Simulation summary

Within DFT (r2SCAN), Mg4Ge3Se5Te2 (space group R3m) is found to have an average electron effective mass of 0.26 mₑ. Within DFT (PBEsol), Sr3ZrTi2O9 (space group Cmmm) (at 6 GPa) is found to have an average electron effective mass of 0.58 mₑ. CS2 (space group P42/mnm) (+2.25% biaxial strain in the (001) plane, other dimensions held) was studied in vdW-DF (remark: without LO-TO splitting), where its highest-frequency Γ mode without LO–TO splitting equals 1484 cm⁻¹. Experiment gives unstrained CS2 (Cmce) a highest zone-centre phonon of 1530 cm⁻¹ (ATR infrared). Within DFT (PBEsol), Cs2MnF5 (space group P4/mmm) (+1% biaxial strain in the (001) plane) (remark: not the ground state) is found to have a maximum spin magnetic moment on a single atom of 3.644 μ_B, a magnetocrystalline anisotropy energy (positive for an easy axis) of 0.131 meV atom⁻¹, a K_MCA (> 0 for an easy axis) of 0.979 MJ/m³, a M_orb for the most magnetic atomic species of -0.033 μ_B, an E_strained − E_unstrained of 0.015 meV atom⁻¹ and an average in-plane stress (tensile positive) of 0.349 GPa. Within DFT (LDA), GeBiTe3 (space group R-3) (remark: doubtful: the gap is so narrow that the bands may be crossed or inverted) is found to have a calculated band gap of 0.07 eV. Within DFT (PBEsol), Ga4AlAs5 (space group I-4) (+1.5% biaxial strain in the (001) plane) is found to have a volume of 23.4 Å^3/atom. Zn7HgSe7Te (space group P3m1) (-1% uniaxial strain along [0001]) was studied in hybrid DFT (HSE06), where its calculated smallest direct gap equals 1.192 eV, its E_strained − E_unstrained equals 0.833 meV atom⁻¹ and its uniaxial tensile stress (negative in compression) equals -0.949 GPa. Within MACE-MPA-0 (machine-learned potential), RuZn₂Zr₃ (space group P4/mmm, no. 123) is found to have a volume of 18.0 Å^3/atom.